DFT results

Sb4SiSe4S4 [Imm2, orthorhombic] | HSE | calculated bandgap: 1.23 eV
BaAl2Si2 [I4/mmm] | HSE | calculated bandgap: 0.00 eV
Mg3La4Y(110) surface [P4/mmm, tetragonal], film 8.2 angstroms in thickness | HSE | calculated bandgap: 0.00 eV
Pt6Ni5P [Immm], (001) surface, 5.7 Å film | HSE | calculated bandgap: 0.00 eV
Au2Ag12In5 [C2/m, monoclinic] | optPBE-vdW | calculated bandgap: 0.00 eV
Sc2Pd2Ag(100) surface [P4/mbm, tetragonal], film 7.3 angstroms in thickness | HISS | calculated bandgap: 0.00 eV
GdRu2B2 [Fddd], (010) surface, 4.4 Å film | HSE | calculated bandgap: 0.00 eV
Sc3SbSe2(010) surface [C2/c, monoclinic], film 17.6 angstroms in thickness | HSE | calculated bandgap: 0.00 eV
Cr2Mn [P-3m1], (10-11) surface, 9.9 Å film | HISS | calculated bandgap: 0.00 eV
trirutile-type MgBi2O6(001) surface, film 9.8 angstroms in thickness | MVS | calculated bandgap: 1.04 eV; vs expt.: bulk MgBi2O6 (P42/mnm): band gap = 1.8 eV (powder, optical band gap)
Cu2SnS2Se [Cmc21, orthorhombic] | HLE17 | calculated bandgap: 0.15 eV
TlI3(010) surface [Pnma, orthorhombic], film 12.4 angstroms in thickness | HLE17 | calculated bandgap: 1.95 eV
TiSe(11-20) surface [P-6m2, hexagonal], film 11.8 angstroms in thickness | HISS | calculated bandgap: 0.00 eV
BaYCuSe3 [P21/m, monoclinic] | RS-DDH | calculated bandgap: 1.54 eV
Ag3Cu(100) surface [P4/nmm, tetragonal], film 4.3 angstroms in thickness | HSE | calculated bandgap: 0.00 eV
K2CdSnS4(001) surface [I-42m, tetragonal], film 6.7 angstroms in thickness | r²SCAN | calculated bandgap: 0.81 eV; vs expt.: bulk K2CdSnS4 (monoclinic): band gap = 2.2 eV
Mg13Mn [C2/m], (010) surface, 8.7 Å film | r²SCAN (remark: not the ground state) | calculated bandgap: 0.00 eV
NiCu3, thin film exposing the (001) face, ~13 Å slab cut parallel to {10-10} of the hexagonal parent structure, with Fe occupying the outermost Cu sites | GGA-PBEsol | calculated bandgap: 0.00 eV
AuBi(110) surface [Fm-3m, cubic], film 18.6 angstroms in thickness | HISS+SOC | calculated bandgap: 0.00 eV
Pt4AgCu5, thin film exposing the (101) face, ~8 Å thick ({501} of the parent tetragonal lattice) | r²SCAN | calculated bandgap: 0.00 eV
Li3WO3F3 [R3] | WC | calculated bandgap: 4.60 eV
Na2YScSe4 [P2/m, monoclinic] | HSE | calculated bandgap: 2.44 eV
L21 ScPt2In(110) surface, film 6.9 angstroms in thickness | HSE | calculated bandgap: 0.00 eV
ordered In0.5Ga0.5Te [P-3m1, trigonal], two-dimensional crystal, 2 ML | r²SCAN+D3(BJ) | calculated bandgap: 1.25 eV